rhombohedral MgGaSbTe (space group R3m, #160) / r2SCAN+rVV10 / average volume per atom: 31.0 Å³ per atom
Cr3F7 (space group Cmcm) / r2SCAN+U / ρ_calc: 3.26 g/cm3 / energy relative to competing phases: 65 meV atom⁻¹
Na4Ni3Ir5B8 (space group P2) / r²SCAN / net magnetization: 0.00 Bohr magnetons per atom
tetragonal zinc sulfate (ZnSO4) (space group I-4, #82) / GGA-PBE / average volume per atom: 16.0 Å³ per atom [experimental value: ZnSO4 (Pnma): volume = 11.55 Å³/atom (diffraction)]
plumboselite (Pb3O2(SeO3)) (space group Cmc21) / r2SCAN+rVV10 / ΔHf: -1.21 eV per atom
tetragonal TmVTeO6 (space group P-42_1m, #113) / r2SCAN+rVV10 / ΔHf: -2.54 eV per atom
tetragonal silver hexafluorotantalate (AgTaF6) (space group P4_2/mcm, #132) / HSE06 / calculated energy band gap: 5.70 eV
tetragonal NaFe3N (space group P4mm, #99) / r²SCAN / maximum local moment m_max: 2.68 μ_B / Js: 0.00 T / absolute value of the spin polarization at EF: 0.0 % / energy of the lowest non-ferromagnetic order relative to the ferromagnetic state: -15 meV per magnetic atom
rhombohedral KCoF4 (space group R3m, #160) / HSE06 / maximum local moment m_max: 3.19 μ_B / Js: 0.00 T / energy of the lowest non-ferromagnetic order relative to the ferromagnetic state: -45 meV per magnetic atom
MgSi(BO3)2 (space group R-3) / HSE06 / calculated energy band gap: 7.87 eV
Mn2RhPd (space group Fm-3m) / GGA-PBE / average volume per atom: 14.5 Å³ per atom
tetragonal Ba12Ni2Sn3 (space group I4/mmm, #139) / r²SCAN / average volume per atom: 42.5 Å³ per atom
zinc blende boron phosphide (space group F-43m, #216) / r2SCAN+rVV10 / net magnetization: 0.00 Bohr magnetons per atom
YOI (space group P4/nmm) / r2SCAN+D3 / ΔHf: -3.04 eV per atom
beta-Ta2H (space group C222) / r²SCAN / net magnetization: 0.00 Bohr magnetons per atom
tetragonal Mn3Fe8SiS16 (space group P-4m2, #115) / r²SCAN / ΔHf: -0.62 eV per atom